First-principles data

MACE-MPA-0 (machine-learned potential) gives trigonal Co$_5$Ge$_2$Ru$_2$Si$_2$ (P3m1, trigonal) (remark: without LO-TO splitting) an ω$_{max}$(Γ) of 401 cm⁻¹.
DFT-PBEsol predicts that cubic Cs$_4$S$_4$Se (P$\bar{4}$3m, cubic) (+3% biaxial strain parallel to (111)) (remark: without LO-TO splitting) has an ω$_{max}$(Γ) of 276 cm⁻¹.
optB88-vdW predicts that 2H-S$_2$Ta (remark: without LO-TO splitting) has an ω$_{max}$(Γ) of 400 cm⁻¹. Experiment gives it a highest zone-centre phonon of 400 cm⁻¹ (2H, Raman spectroscopy).
SevenNet-l3i5 (machine-learned potential) predicts that orthorhombic ordered Sr$_{0.5}$Ca$_{0.5}$PbO$_3$ (Imm2, orthorhombic) (remark: without LO-TO splitting) has an ω$_{max}$(Γ) of 548 cm⁻¹.
MACE-MPA-0 (machine-learned potential) gives monoclinic AlInN$_3$Y (P2$_1$, monoclinic) (remark: without LO-TO splitting) an ω$_{max}$(Γ) of 640 cm⁻¹.
WC gives a 2D form of S$_2$Zr (remark: without LO-TO splitting) an ω$_{max}$(Γ) of 344 cm⁻¹.
DFT-PBEsol predicts that monoclinic InN$_4$Sc$_2$Y (P2/m, monoclinic) (sheared by +3% between the [100] and [010] axes) (remark: without LO-TO splitting) has an ω$_{max}$(Γ) of 613 cm⁻¹.
PET-OMat-S (machine-learned potential) predicts that a 2D form of NbS$_2$ (remark: without LO-TO splitting) has an ω$_{max}$(Γ) of 374 cm⁻¹.
SevenNet-l3i5 (machine-learned potential) predicts that cubic AlLiMn$_4$Se$_8$ (F$\bar{4}$3m, cubic) (remark: not the ground state; without LO-TO splitting) has an ω$_{max}$(Γ) of 320 cm⁻¹.
PET-OMat-S (machine-learned potential) gives rhombohedral Bi$_2$FeLaO$_6$ (R3, rhombohedral) (remark: without LO-TO splitting) an ω$_{max}$(Γ) of 553 cm⁻¹.
MACE-MPA-0 (machine-learned potential) gives α-GeTe (R3m) (-0.8% biaxial strain in the (0001) plane) (remark: without LO-TO splitting) an ω$_{max}$(Γ) of 144 cm⁻¹. When unstrained GeTe (rhombohedral, R3m) is measured, the highest zone-centre phonon is 122 cm⁻¹ (A1 mode, Raman).
PET-OMat-S (machine-learned potential) gives orthorhombic MgN$_2$Si (+2.4% strain along the [010] axis, no transverse cell relaxation) (remark: without LO-TO splitting) an ω$_{max}$(Γ) of 914 cm⁻¹. As measured, unstrained MgN2Si (wurtzite-derived orthorhombic, Pna21) has a highest zone-centre phonon of 1026 cm⁻¹ (powder, Raman).
DFT-PBEsol predicts that tetragonal H$_4$K$_2$Pt (I4/mmm, tetragonal) (-2.4% [100] uniaxial strain) (remark: without LO-TO splitting) has an ω$_{max}$(Γ) of 2061 cm⁻¹.
PET-OMat-S (machine-learned potential) predicts that orthorhombic Co$_2$NiPt (Pmmm, orthorhombic) (remark: without LO-TO splitting) has an ω$_{max}$(Γ) of 238 cm⁻¹.
DFT-r2SCAN predicts that In2PAs (P3m1) (remark: without LO-TO splitting) has an ω$_{max}$(Γ) of 328 cm⁻¹.
MACE-MPA-0 (machine-learned potential) predicts that orthorhombic Al$_3$C$_2$Hf$_2$N$_3$ (Imm2, orthorhombic) (remark: without LO-TO splitting) has an ω$_{max}$(Γ) of 723 cm⁻¹.